1. Ta2Si [I4/mcm], -1% biaxial strain in the (100) plane: MACE-MPA-0 (machine-learned potential) strain energy 3.589 meV per atom, average in-plane stress (tensile positive) -3.572 GPa
2. InCuO [Cmme]: SevenNet-l3i5 (machine-learned potential) (remark: doubtful: it relaxed to a cell whose proportions differ from the given one's by over 8%) volume per atom 18 Å^3/atom
3. TaTi3 [Fm-3m]: DFT-PBEsol net spin moment 0.0 Bohr magnetons per atom
4. Ge2BiSbS5 [Cm], -1% uniaxial strain along [001]: DFT-PBEsol volume per atom 23 Å^3/atom
5. ZrPdTe4 [P2/m]: revTPSS mean density of states in a window of roughly ±0.2 eV centred on EF 0.527 states/eV per atom
6. MgZn6O7 [C2/m], -2.4% uniaxial strain along [010]: DFT-PBEsol strain energy 3.953 meV per atom, tension-positive uniaxial stress -5.467 GPa
7. CuAlI4, two-dimensional crystal, -0.5% biaxial strain in its plane: DFT-PBE nearest-neighbor distance averaged over all atoms 2.778 Å, distance between the outermost atomic planes 3.334 Å, distance from aluminum to the closest atom in its first coordination shell 2.725 Å, maximum first-shell bond length around aluminum 2.835 Å
8. ordered Ge0.875Sn0.125 [Amm2]: GFN1-xTB (tight binding) volume per atom 25 Å^3/atom
9. RbGaTe2 [P63/mmc]: DFT-PBEsol volume per atom 32 Å^3/atom
10. TaPtAs2I2 [Pm]: MS2 (remark: doubtful: it includes the strain energy of another functional's geometry) ΔEf -0.2 eV/atom
11. ordered Si0.5Sn0.5 [Pmma]: DFT-PBE frequency of the lowest Γ-point optical mode (negative values denote imaginary frequencies) 60.62 cm^-1
12. hcp Ru: GFN1-xTB (tight binding) frequency of the lowest Γ-point optical mode (negative values denote imaginary frequencies) 157.2 cm^-1
13. ScGaN2 [R-3m], -0.5% biaxial strain in the (0001) plane: DFT-PBEsol unit-cell edge length a 3.090 Å, c lattice constant 14.79 Å, mass density 5.815 g/cc, nearest-neighbor distance averaged over all atoms 2.155 Å, distance from scandium to the closest atom in its first coordination shell 2.195 Å, maximum first-shell bond length around scandium 2.195 Å
14. h-BN [P63/mmc], -2% biaxial strain in the (0001) plane: GW (G₀W₀@PBE) calculated minimum direct band gap 5.361 eV; vs measured: BN (hexagonal (layered), P63/mmc): smallest direct gap = 6.42 eV (film, 300 K, photocurrent excitation spectroscopy)
15. Hf2ZrTiO8 [Pmm2]: HSEsol calculated minimum direct band gap 4.415 eV
16. ScInBi2O6 [R3]: HSE03 calculated minimum direct band gap 4.181 eV
17. ZrPtS4, sheet, -0.8% uniaxial strain along a shortest lattice vector: GFN1-xTB (tight binding) calculated band gap 0.8 eV
18. Co3Pd2 [C2/m]: DFT-PBEsol avg. NN distance at the Pd site (12 neighbors) 2.601 Å
19. ordered NbAs0.5P0.5 [Pc]: MACE-MPA-0 (machine-learned potential) volume per atom 16 Å^3/atom
20. ordered Ga0.75Al0.25As [Amm2]: DFT-PBEsol mass density 4.833 g/cc, nearest-neighbor distance averaged over all atoms 2.461 Å
21. ZnSnO3 [P2/c]: DFT-PBEsol (remark: doubtful: it includes the strain energy of another functional's geometry) ΔEf -1.5 eV/atom
22. YTe [P-6m2]: revPBE calculated band gap 0.0 eV; vs measured: YTe (Fm-3m): band gap = 0 eV (a metal, no gap)
23. Nb3O7F [Cmmm]: PET-OMat-S (machine-learned potential) volume per atom 13 Å^3/atom
24. FePd [R-3m]: DFT-PBEsol mean density of states in a window of roughly ±0.2 eV centred on EF 0.843 states/eV per atom, spin polarisation in the vicinity of the Fermi level -67.13 %, largest on-site spin moment 2.864 μB; vs measured: FePd (P4/mmm): ordered moment = 2.9 μB (for Fe, neutron diffraction)